Computed values

rVV10 predicts that CaFAt [P4/nmm] has an atomic volume of 25.8 A^3/atom.
r2SCAN gives Rh3Co7 [Amm2] an atomic volume of 11.9 A^3/atom.
r2SCAN predicts that orthorhombic Sc3As2S [Immm] has an atomic volume of 19.6 A^3/atom.
PBEsol predicts that cubic PdSe2 [Pa-3] has an atomic volume of 19.4 A^3/atom. As measured, PdSe2 (Pbca) has a volume of 21.20 Å³/atom (diffraction).
PBEsol gives BaCaZn2Sn2 [C2/m] an atomic volume of 26.3 A^3/atom.
r2SCAN+D3(BJ)-ATM predicts that trigonal CaPdSeO6 [P312] has an atomic volume of 12.0 A^3/atom.
r2SCAN gives monoclinic Fe2S3N [Pm] an atomic volume of 12.1 A^3/atom.
r2SCAN gives tetragonal WRu3Si2 [P4/mmm] an atomic volume of 13.1 A^3/atom.
PET-MAD-S 1.6 (machine-learned potential) gives orthorhombic GaS [Pnnm] an atomic volume of 22.6 A^3/atom. When GaS (P63/mmc) is measured, the volume is 21.57 Å³/atom (diffraction).
MACE-MPA-0 (machine-learned potential) gives monoclinic CoRuCu16 [C2/m] an atomic volume of 12.1 A^3/atom.
PBEsol gives monoclinic PtNiCu2Al6 [Cm] an atomic volume of 14.7 A^3/atom.
PBEsol gives anti-CdCl2-type Cs2O [R-3m] an atomic volume of 33.8 A^3/atom. As measured, it has a volume of 33.10 Å³/atom (diffraction).
PET-OMAD-S (machine-learned potential) gives orthorhombic KNaCuS2 [Cmc2_1] an atomic volume of 21.5 A^3/atom.
r2SCAN predicts that rhombohedral Sc2PBi [R3m] has an atomic volume of 22.6 A^3/atom.
GAM gives monoclinic VSn2O6 [C2/m] an atomic volume of 12.4 A^3/atom.
r2SCAN predicts that monoclinic HfZr2N3 [P2_1/m] has an atomic volume of 11.9 A^3/atom.
r2SCAN predicts that Ti2Co3NiSi3Ge [P1] has an atomic volume of 12.9 A^3/atom.
PBEsol gives orthorhombic Ta4NbW3Ir2 [Amm2] (remark: doubtful: it relaxed to a cell whose proportions differ from the given one's by over 8%) an atomic volume of 16.3 A^3/atom.
r2SCAN gives cubic Y4Sb3Bi [Pm-3m] an atomic volume of 30.3 A^3/atom.
rigid-ion Morse (force field) gives rhombohedral Mg2ZrTiO6 [R3] an atomic volume of 11.0 A^3/atom.
MACE-MPA-0+D3(BJ) (machine-learned potential) predicts that tetragonal ZrOTe [P4/nmm] (remark: doubtful: it relaxed to a cell whose proportions differ from the given one's by over 8%) has an atomic volume of 17.9 A^3/atom.
r2SCAN gives trigonal CsK2At3 [P-3m1] an atomic volume of 52.7 A^3/atom.
PET-MAD-S 1.6 (machine-learned potential) predicts that monoclinic Ir3Al4 [C2/m] has an atomic volume of 14.8 A^3/atom.
rev-vdW-DF2 gives tetragonal HfSnTe2 [P4mm] an atomic volume of 27.4 A^3/atom.
PBEsol gives monoclinic SrSiF [C2/m] an atomic volume of 19.7 A^3/atom.
PBEsol predicts that PdSbF6 [Fm-3m] has an atomic volume of 18.0 A^3/atom.
r2SCAN gives Al3In2P2Sb3 [Imm2] an atomic volume of 27.6 A^3/atom.
LDA gives orthorhombic La4SOSe4 [Amm2] an atomic volume of 24.9 A^3/atom.
PBEsol predicts that SnPb2TeO4Br2 [Amm2] has an atomic volume of 19.6 A^3/atom.
PET-OMat-S (machine-learned potential) gives tetragonal CdHg4Se4Te [I-4m2] an atomic volume of 31.8 A^3/atom.
PBEsol gives monoclinic CrPd2Au6 [C2/m] (remark: not the ground state) an atomic volume of 16.1 A^3/atom.
PET-OMat-S+D3(BJ) (machine-learned potential) gives monoclinic MgZn2Al3Sb3Te3 [Cm] an atomic volume of 29.4 A^3/atom.